Calculated properties

Calculations on LaBiAl<sub>2</sub>O<sub>6</sub> (space group P-3m1) with PBE0@PBE yield a calculated band-gap energy of 3.98 eV.

With GW (G0W0 from PBEsol), we obtain for WMoS2Se2 (space group R3m) a calculated band-gap energy of 1.06 eV. Measurements on WMoS2Se2 (alloy, P63/mmc) find an optical gap of 1.74 eV (nanostructure, UV-Vis absorbance).